Calculated properties

According to evGW0@r2SCAN, SrCuP in #216 has a theoretical smallest direct gap of 0.660 eV. At the PET-MAD-S 1.6+D3(BJ) (machine-learned potential) level, SiAsS in #2 shows a formation energy of -0.42 eV per atom. At the PET-OMat-S (machine-learned potential) level, W2TaMo3 in P4mm shows a bulk modulus of 257 GPa. At the HSE level, AgSeO₃ in #11 (on the lattice of AgTeO3) shows a theoretical smallest direct gap of 2.377 eV. According to GGA-PBEsol, CaIr₃B in #221 has a volume of 14.4 Å³ per atom. According to r2SCAN+rVV10+SOC, Ti₃Si₄ in #139 has a formation energy of -0.36 eV per atom. At the SevenNet-0 (machine-learned potential) level, CuAg in #187 shows an elastic constant C44 of 23.02 GPa, a Poisson's ratio (Hill average) of 0.390, a longitudinal speed of sound in a polycrystal of 3.779 km/s, a transverse speed of sound in a polycrystal of 1.607 km/s and an elastic Debye temperature of 218.1 K. At the HSE level, Zn₂TiGeO₆ in #146 shows a highest zone-centre vibration of the computed cell of 787.1 cm⁻¹ and an energy of mixing from ZnTiO3 and ZnGeO3 in the R3c structure of -4.101 meV/atom. According to PET-MAD-S 1.6 (machine-learned potential), BaZnBO₃F in #174 (+3% biaxial strain in the (11-20) plane) has a volume of 14.0 Å³ per atom. In the lab, unstrained BaZnBO3F (P-6) shows a volume of 13.59 Å³/atom (diffraction). At the HSE level, Mg2Zn2SSe3 in R3m (on the lattice of Cd2Zn2SSe3) shows a theoretical smallest direct gap of 2.547 eV. At the HSE level, Mg₂ZnCo₂O₅ in #44 shows a largest spin moment on one atom of 2.591 μB. According to r2SCAN+D3(BJ)-ATM, Mg₂CdZnO₄ in #111 has an electron effective mass of 0.27 electron masses. At the GGA-PBEsol level, ScZnPO in P4/nmm shows a bulk modulus of 95 GPa. According to r²SCAN, NbRh₂Hg in #69 has a theoretical band gap of 0.00 eV. According to SG4, CaIrAl₃ in #107 has a density of states within about 0.2 eV of the Fermi level of 0.539 states/eV per atom. According to GGA-PBEsol, YPt₂Ag in #139 has a phonon-limited resistivity at 300 K of 9.1 μΩ cm. At the optB86b-vdW level, CaY2Zn2Au in I4mm shows a density of states within about 0.4 eV of the Fermi level of 0.716 states/eV per atom. At the GGA-PBEsol level, Al₄SnO₈ in #12 shows a lowest optical phonon at the zone centre (negative if imaginary) of 140.0 cm⁻¹, a mean electronic relative permittivity of 3.308 and a long-wavelength refractive index (mean over directions) of 1.819. According to HSE12s, dihafnium nitride in #164 has a lowest optical phonon at the zone centre (negative if imaginary) of 118.8 cm⁻¹. According to LAK, ZrMoZn₄ in #216 (-0.5% biaxial strain in the (111) plane) has a density of states within about 0.2 eV of the Fermi level of 0.388 states/eV per atom. At the HSE06+D3(BJ) level, ZrTe₂Se in #11 shows a theoretical band gap of 0.00 eV. According to LDA, Ta₂CSi in #26 has a density of states within about 0.2 eV of the Fermi level of 0.317 states/eV per atom. At the r²SCAN level, CuAg3Ge2S4Te2 in P1 shows a mean distance from Cu to its 4 nearest neighbours of 2.380 Å. According to LDA, Al2PAs in P21/m has a bulk modulus of 74 GPa. According to PET-OMat-S (machine-learned potential), TaNbMoRh in #99 has a lowest optical phonon at the zone centre (negative if imaginary) of 104.3 cm⁻¹. According to OFR2, anti-ReO3 copper nitride (+3% uniaxial strain along [111]) has an energy relative to the unstrained cell of 1.915 meV/atom and a uniaxial stress, positive in tension of 1.649 GPa. At the TASK level, Mg₅CdO₆ in #187 shows a median energy of the optical transitions of 12.55 eV. At the LDA level, Sn₃PO₄F₃ in #146 shows a theoretical smallest direct gap of 3.750 eV. Experimentally, Sn3PO4F3 (R3) has an optical gap of 4.31 eV (at room temperature, by diffuse reflectance, on a powder). At the r²SCAN level, RbNa₂CuO₂ in #139 shows a static dielectric constant of 13.2. According to HSE, Mg₂ScGe in #123 has an elastic constant C13 of 27.95 GPa, an elastic constant C33 of 115.2 GPa, an elastic constant C44 of 58.53 GPa, a Poisson's ratio (Hill average) of 0.182, a longitudinal speed of sound in a polycrystal of 6.135 km/s and a transverse speed of sound in a polycrystal of 3.826 km/s. At the PET-MAD-S 1.6 (machine-learned potential) level, V₆SiAs in #200 shows a volume of 12.9 Å³ per atom. According to GGA-PBEsol, GaAlAsBi in #156 (on the lattice of GaAlAsSb) has a density of states within about 0.2 eV of the Fermi level of 0.118 states/eV per atom.